Calculated properties

[r2SCAN] MgHg4Te5 (I-4m2): V/N = 35.0 Å³/atom
[r2SCAN] As3 Cu1 Sn2 (Cc): V/N = 25.6 Å³/atom
[HSE06] tetragonal Sr2CaWO6: V/N = 13.8 Å³/atom; vs observed: Sr2CaWO6 (P21/c): volume = 13.84 Å³/atom (293 K, diffraction)
[r2SCAN] Pu1 Sb3 (C2/m): V/N = 27.2 Å³/atom
[r²SCAN+rVV10] Pb23CrSn8Te32 (Cm): V/N = 33.4 Å³/atom
[HSE06+D3] S16 Te7 W1 (R-3m): V/N = 22.9 Å³/atom
[r2SCAN] As4 Sc5 Te1 (Immm): V/N = 21.5 Å³/atom
[r2SCAN] AuO2 (gold dioxide) (P42/mnm): V/N = 11.8 Å³/atom
[r2SCAN] Cu1 Li1 Sb1 (F-43m): V/N = 18.1 Å³/atom
[r2SCAN] NaCl-type strontium oxide, spin polarization neglected: V/N = 17.2 Å³/atom; vs observed: SrO (Fm-3m): volume = 17.18 Å³/atom (diffraction)
[r²SCAN+rVV10] Al1 Cd1 Sb1 Te1 (R3m): V/N = 31.6 Å³/atom
[r²SCAN+rVV10] Ge1 S4 Sc5 (I4/m): V/N = 18.2 Å³/atom